La(CN2)Cl (P21/m): theory against experiment

### Volume
| source | value | notes |
|---|---|---|
| measured | 15.92 Å³/atom | diffraction |
| revTPSS | 15.94 Å³/atom | calculated |
| MACE-MPA-0 (machine-learned potential) | 15.99 Å³/atom | calculated |
| GGA-PBEsol | 15.51 Å³/atom | calculated |
| r²SCAN+rVV10 | 15.84 Å³/atom | calculated |
| r²SCAN | 16.08 Å³/atom | calculated |
| r²SCANh | 16.02 Å³/atom | calculated |
| HSE | 16.04 Å³/atom | calculated |
| PET-MAD-S 1.6 (machine-learned potential) | 16.08 Å³/atom | calculated |
| DFT-LDA | 15.22 Å³/atom | calculated |
| AM05 | 15.77 Å³/atom | calculated |
| optPBE-vdW | 16.31 Å³/atom | calculated |
| PET-OMAD-S (machine-learned potential) | 15.98 Å³/atom | calculated |
| GGA-PBE | 16.32 Å³/atom | calculated |
| SevenNet-0 (machine-learned potential) | 16.25 Å³/atom | calculated |